Compound  Symmetry  System  Method  Remark  Result  measured
Cu₃AsSe₂S₂  Cmm2  -  r²SCAN+D4  -  atomic volume 19.5 Å³/atom  -
GaBP₂  P4̄m2  +0.5% uniaxial strain parallel to [001]  PBEsol  -  wavenumber of the lowest-lying optical phonon at the Brillouin zone centre (negative if imaginary) 161.6 cm⁻¹; orientation-averaged phonon thermal conductivity at 300 K 78.26 W/(m K); lattice contribution to the thermal conductivity normal to the c axis at 300 K 86.25 W/(m K); phonon thermal conductivity along the c-axis at 300 K 62.29 W/(m K); mean κ_lat of the monoisotopic crystal at T = 300 K 85.55 W/(m K)  -
hexagonal Na₃Sb  P6₃/mmc  -  WC  -  atomic volume 29.2 Å³/atom  volume 29.48 Å³/atom (diffraction)
Sr2AlGa3S4Se4  Pm  -  PBEsol  -  hole eff. mass (directional harmonic avg.) 0.736 m_e; isotropic shear modulus μ (Hill approximation) 22.39 GPa; isotropic Young's modulus in the Voigt–Reuss–Hill (VRH) scheme 55.78 GPa; Γ-point frequency of the computational cell's topmost phonon branch 438.7 cm⁻¹; mixing enthalpy with respect to Cccm SrGa₂S₂Se₂ and Cccm SrAl₂S₂Se₂ 0.439 meV per atom; ν_VRH 0.246  -
LaAg₃AuIn  R3m  -  PBEsol  doubtful: the cell and its end members may not have kept one structure  mixing enthalpy with respect to F4̄3m LaAg₄In and F4̄3m LaAu₄In -19.91 meV per atom  -
Al₃PAsSb  P3m1  +2.4% (112̄0) biaxial strain  PET-OMat-S (machine-learned potential)  -  atomic volume 25.5 Å³/atom  -
Y₃AsS₂  P3̄m1  constrained to the Sc₃AsS₂ lattice  HSE06  -  calculated energy gap 0.00 eV  -
SrCu2O2  I41/amd  +2% uniaxial strain along [001], other dimensions held  PET-OMAD-S (machine-learned potential)  -  strain energy per atom 3.291 meV per atom; σ (uniaxial, tension positive) 3.588 GPa  -